Calculated properties

compound; symmetry; system; method; remark; result; expt.
SiGe; P-3m1; -4.5% uniaxial strain along [0001], other dimensions held; Tersoff (force field); -; wavenumber of the lowest-lying optical phonon at the Brillouin zone centre (negative if imaginary) 78.39 cm-1; -
SnSi3Ge4; Amm2, #38; -3% biaxial strain in the (010) plane; GGA-PBEsol; -; calculated energy gap 0.00 eV; -
half-Heusler ScNiBi; -; -2.4% biaxial strain in the (001) plane; SevenNet-0 (machine-learned potential); -; "strain energy 10.70 meV atom⁻¹; mean in-plane normal stress in the tension-positive convention -3.661 GPa"; -
In6PAs5; P3m1; -; r2SCAN+D3(BJ)-ATM; doubtful: the gap is so narrow that the bands may be inverted; electron effective mass 0.02 m0; -
Ti2NbMoS8; C2/m; -; GGA-PBEsol; -; "minimum distance from Nb to its nearest neighbors 2.443 Å; longest center-to-vertex distance in the Nb coordination polyhedron 2.443 Å"; -
NaSb; P63/mmc, #194; started as NiAs type; PBE+D3; -; density of states within about 0.2 eV of the Fermi energy 0.511 states/eV per atom; -
FeNiP2I2; Pm, #6; at 6 GPa; LDA; -; average volume per atom 17.3 Å³/atom; -
neodymium copper oxide; I4/mmm, #139; -; r²SCAN; -; magnetic moment 0.83 Bohr magnetons per atom; -
Re4Se5Te3; P3m1, #156; -; PBE+D3(BJ); doubtful; largest local spin magnetic moment μ_spin 0.221 μB; -
GeSiO4; P21, #4; -; GGA-PBE; doubtful; ⟨dNN⟩ 1.673 Å; -
Na3SbAs2Cl2; Fmm2, #42; at 1.5 GPa; GGA-PBEsol; -; average volume per atom 22.4 Å³/atom; -
B1 silver monochloride; -; +1.5% uniaxial strain along [110]; LDA; -; average volume per atom 19.4 Å³/atom; unstrained AgCl (Fm-3m): volume = 21.33 Å³/atom (diffraction)
HfZrO4; Pmmn; at 4.5 GPa; HSE06@PBE; -; calculated energy gap 6.23 eV; -
cubic perovskite SrNbO3; Pm-3m, #221; -; r²SCAN; -; average volume per atom 13.2 Å³/atom; SrNbO3 (Pnma): volume = 13.07 Å³/atom (diffraction)
CdSc2PbO6; P-6m2, #187; -; LDA; -; density of states within about 0.2 eV of the Fermi energy 0.107 states/eV per atom; -
Ga2B2N3As; Pmm2; -; HSE06@PBE; -; calculated direct band gap 2.401 eV; -
Nb3VO8; C2/m; -; GGA-PBEsol; -; "density of states within about 0.4 eV of the Fermi energy 0.475 states/eV per atom; degree of spin polarisation around EF 26.86 %; largest local spin magnetic moment μ_spin 1.792 μB"; -
Nb2Ti3W3N8; P3m1; -; LDA; -; density of states within about 0.4 eV of the Fermi energy 0.354 states/eV per atom; -
Sr2Hf2O5Te; I422, #97; at 2 GPa; HSE06@PBE; -; calculated energy gap 2.90 eV; -
Cs2Sc2SO3; R-3m, #166; -; LDA; -; wavenumber of the lowest-lying optical phonon at the Brillouin zone centre (negative if imaginary) -159.4 cm-1; -
InAlBN3; P3m1, #156; -; MACE-MPA-0 (machine-learned potential); without LO-TO splitting; highest Γ-point phonon frequency 1082 cm-1; -
trisodium antimonide; Pmm2, #25; -; r²SCAN; doubtful; longest center-to-vertex distance in the Sb coordination polyhedron 3.497 Å; -
L11 NiCu; -; -; PET-OMat-S (machine-learned potential); -; average volume per atom 11.2 Å³/atom; -
zinc metasilicate; Ibam, #72; -; GGA-PBE; -; calculated direct band gap 3.539 eV; -